Compound & Symmetry & Case & measured & Theory & Remark & Result \\
\hline
A15 V3Si & Pm-3n & Nb substituting for V, 1 in 24 & - & r2SCAN+rVV10 & - & near-Fermi-level density of states (DOS, window half-width ≈ 0.4 eV) 1.136 states/eV per atom \\
HfZrS$_{2}$Te$_{2}$ & P3m1 & - & - & DFT-PBE & - & near-Fermi-level density of states (DOS, window half-width ≈ 0.4 eV) 0.224 states/eV per atom \\
Si$_{4}$C & Cm & - & - & DFT-r2SCAN & - & near-Fermi-level density of states (DOS, window half-width ≈ 0.4 eV) 0.127 states/eV per atom \\
WSi$_{3}$C$_{4}$ & P3m1 & Al atom occupying a Si lattice site (site 3 of 6), 5.56% Al & - & DFT-PBE & - & near-Fermi-level density of states (DOS, window half-width ≈ 0.4 eV) 0.248 states/eV per atom \\
NbCr2Ga & Ama2 & - & - & vdW-DF & - & near-Fermi-level density of states (DOS, window half-width ≈ 0.4 eV) 0.883 states/eV per atom \\
NbWSe$_{3}$Te & Pm & P atom occupying a Se lattice site (site 4 of 6), 16.7% P & - & LDA (VWN) & - & near-Fermi-level density of states (DOS, window half-width ≈ 0.4 eV) 0.419 states/eV per atom \\
TiWCN & P3m1 & - & - & DFT-PBE & - & near-Fermi-level density of states (DOS, window half-width ≈ 0.4 eV) 0.312 states/eV per atom; degree of spin polarisation around E$_{F}$ -6.21 %; maximum site-projected spin moment 0.579 Bohr magnetons \\
BaGa$_{2}$H$_{2}$ & P$\bar{3}$m1 & Si atom occupying a Ga lattice site, 1 in 12 & - & AM05 & - & near-Fermi-level density of states (DOS, window half-width ≈ 0.4 eV) 0.120 states/eV per atom \\
Au5Sn & R32 & - & - & LAK & - & near-Fermi-level density of states (DOS, window half-width ≈ 0.4 eV) 0.272 states/eV per atom \\
Hf$_{2}$Nb$_{3}$CN$_{4}$ & Immm & - & - & DFT-PBE & - & near-Fermi-level density of states (DOS, window half-width ≈ 0.4 eV) 0.393 states/eV per atom \\
NiAuIn$_{2}$ & C2/m & Pt atom occupying a Ni lattice site (next to 2 Au, 6 In and 2 Ni), 16.7% Pt & - & DFT-PBE & - & near-Fermi-level density of states (DOS, window half-width ≈ 0.4 eV) 0.394 states/eV per atom \\
ordered MoAs$_{1.5}$P$_{0.5}$ & Cm & - & - & optB88-vdW & - & near-Fermi-level density of states (DOS, window half-width ≈ 0.4 eV) 0.348 states/eV per atom \\
Hf2CN & P-1 & Mo substituting for Hf (next to 2 C and 4 N), 1 in 16 & - & DFT (LDA) & - & near-Fermi-level density of states (DOS, window half-width ≈ 0.4 eV) 0.221 states/eV per atom \\
NiCu2Al & P2/m & Au substituting for Cu (next to 2 Al, 6 Cu and 4 Ni), under +3.6% of biaxial strain in the (010) plane (on the ordered crystal's own axes), 25% Au & - & DFT-PBEsol & - & near-Fermi-level density of states (DOS, window half-width ≈ 0.4 eV) 0.464 states/eV per atom \\
RuCuAl$_{2}$ & P4/mmm & - & - & DFT-PBEsol & - & near-Fermi-level density of states (DOS, window half-width ≈ 0.4 eV) 0.381 states/eV per atom \\
ordered Sn$_{0.125}$Si$_{0.375}$Ge$_{0.5}$ & R3m & - & - & AM05 & - & near-Fermi-level density of states (DOS, window half-width ≈ 0.4 eV) 0.079 states/eV per atom \\
HfTaSi & Amm2 & Y atom occupying a Hf lattice site (next to 6 Si and 4 Ta), 25% Y & - & WC & doubtful: the average over energy may be far from the value at the Fermi level itself, and can even change the other way & near-Fermi-level density of states (DOS, window half-width ≈ 0.4 eV) 0.649 states/eV per atom \\
MoVS2Se2 & P3m1 & Cr substituting for Mo, 1 in 4 & - & PBE+D3(BJ) & - & near-Fermi-level density of states (DOS, window half-width ≈ 0.4 eV) 0.298 states/eV per atom; degree of spin polarisation around E$_{F}$ -21.60 %; total spin magnetic moment of the cell 3.151 Bohr magnetons; maximum site-projected spin moment 0.738 Bohr magnetons \\
ZrNiGeSi & Pm & Sb atom occupying a Si lattice site (4-fold site), 12.5% Sb & - & DFT-r2SCAN & - & near-Fermi-level density of states (DOS, window half-width ≈ 0.4 eV) 0.489 states/eV per atom \\
NbSiC$_{2}$ & P3m1 & N atom occupying a C lattice site (site 1 of 6), 1 in 18 & - & DFT-PBE & doubtful: the average over energy may be far from the value at the Fermi level itself, and can even change the other way & near-Fermi-level density of states (DOS, window half-width ≈ 0.4 eV) 0.327 states/eV per atom \\
Ti$_{4}$TaNbRu$_{6}$ & Amm2 & - & - & PW91 & doubtful & near-Fermi-level density of states (DOS, window half-width ≈ 0.4 eV) 0.603 states/eV per atom \\
NbB2 & Cmmm & - & - & RPBE & - & near-Fermi-level density of states (DOS, window half-width ≈ 0.4 eV) 0.347 states/eV per atom \\
TaFe & Pm$\bar{3}$m & - & Ta0.5Fe0.5 (alloy, R-3m): Young's modulus = 271 GPa (nanoindentation) & DFT-r2SCAN & - & near-Fermi-level density of states (DOS, window half-width ≈ 0.4 eV) 0.706 states/eV per atom; degree of spin polarisation around E$_{F}$ 50.01 %; Voigt–Reuss–Hill shear modulus 82.85 GPa; Hill Young's modulus E$_{H}$ 219.0 GPa; maximum site-projected spin moment 1.614 Bohr magnetons; alloy formation energy referenced to the Im$\bar{3}$m phases of tantalum and iron -41.16 meV per atom \\
Sn$_{2}$SiGe$_{3}$ & P3m1 & In atom occupying a Sn lattice site (site 2 of 2), 5.56% In & - & DFT-PBEsol & - & near-Fermi-level density of states (DOS, window half-width ≈ 0.4 eV) 0.111 states/eV per atom \\
gamma′-TiCo$_{3}$ & - & Mo atom occupying a Ti lattice site, 1 in 8 & - & DFT (LDA) & - & near-Fermi-level density of states (DOS, window half-width ≈ 0.4 eV) 1.285 states/eV per atom; total spin magnetic moment of the cell 0.067 Bohr magnetons; maximum site-projected spin moment 0.004 Bohr magnetons \\
ZnTiIr$_{2}$ & Fm$\bar{3}$m & - & - & WC & - & near-Fermi-level density of states (DOS, window half-width ≈ 0.4 eV) 0.154 states/eV per atom \\
FeWCoNi & Cmme & - & - & DFT-PBEsol & - & near-Fermi-level density of states (DOS, window half-width ≈ 0.4 eV) 0.860 states/eV per atom; degree of spin polarisation around E$_{F}$ -22.86 %; maximum site-projected spin moment 1.679 Bohr magnetons; ΔH$_{mix}$ relative to W$_{2}$CoNi (Pmmm) and Fe$_{2}$CoNi (Pmmm) -79.38 meV per atom \\
TaNb$_{2}$Al$_{9}$ & Immm & neutral vacant Nb site, 36-atom cell & - & DFT-PBEsol & - & near-Fermi-level density of states (DOS, window half-width ≈ 0.4 eV) 0.224 states/eV per atom \\
YAgAu$_{3}$In & R3m & - & - & DFT-PBEsol & - & near-Fermi-level density of states (DOS, window half-width ≈ 0.4 eV) 0.203 states/eV per atom \\
Hf3W3Sb2 & R32 & - & - & r2SCAN+D3(BJ) & - & near-Fermi-level density of states (DOS, window half-width ≈ 0.4 eV) 0.469 states/eV per atom \\
Ta$_{2}$Ag & Cmmm & - & - & DFT-r2SCAN & - & near-Fermi-level density of states (DOS, window half-width ≈ 0.4 eV) 0.843 states/eV per atom \\
Ta$_{2}$NbN$_{3}$ & Cm & - & - & SCAN & - & near-Fermi-level density of states (DOS, window half-width ≈ 0.4 eV) 0.062 states/eV per atom \\